Computed values

Q: What does the RPA on the bulk modulus (on r2SCAN's orbitals) give for Ti3MoB4 (Pm)?
A: The bulk modulus in the random-phase approximation is 240 GPa.

Task: estimate the DFT (r2SCAN) result for Hg1 In2 Te2 (P21/m).
Answer: V/N 31 Å³ per atom

Task: estimate the DFT (r2SCAN) result for Mn1 Ta2 (I4/mmm).
Answer: modulus of rigidity (G) 111 GPa and elastic modulus (E) 287 GPa

Q: What does DFT (r2SCAN) give for a (210)-oriented Nb1 P1 Zr1 surface (Pnma)?
A: The electron work function is 3.9 eV.

Q: What does DFT (r2SCAN) give for a (101)-oriented Al2 Co3 Ge2 surface (Immm)?
A: The electron work function is 4.9 eV.

Task: estimate the DFT (r2SCAN) result for a (310)-oriented half-Heusler YPdSb surface.
Answer: surface formation energy 1.2 J m⁻²

In the lab, CdCr2S4 (Fd-3m) shows a density of 4.23 g/cm³ (spinel).
Q: What does DFT (r2SCAN) give for spinel cadmium thiochromite (Fd-3m)?
A: The D_calc is 4.21 g cm⁻³, the E_hull (compound itself excluded from the hull) is -38 meV atom⁻¹ and the crystal binding energy relative to isolated atoms is 3.85 eV per atom.

Task: estimate the r2SCAN+rVV10 result for Na2H4Te2O7 (P-1).
Answer: V/N 12 Å³ per atom

Q: What does r2SCAN+rVV10 give for Lu2Cu2In (P4/mbm)?
A: The V/N is 20 Å³ per atom.

In experiments on TiN (Fm-3m), the shear modulus is 192 GPa (cubic) and the Young's modulus is 350 GPa.
Q: What does DFT (r2SCAN) give for rock-salt titanium(III) nitride?
A: The modulus of rigidity (G) is 203 GPa and the elastic modulus (E) is 495 GPa.

Task: estimate the DFT (r2SCAN) result for a (0001)-oriented ilmenite silver metaantimonate surface.
Answer: surface formation energy 0.3 J m⁻²

Experiment gives Ba1 O15 V10 (Cmce) a volume of 10.47 Å³/atom (diffraction).
Q: What does r2SCAN+U give for Ba1 O15 V10 (Cmce)?
A: The V/N is 11 Å³ per atom.